Computed values

* 1T-TiSe2 (space group P-3m1): vdW-DF3-opt2 atomic volume 21 Å3/atom [experiment: volume = 21.60 Å³/atom (diffraction)]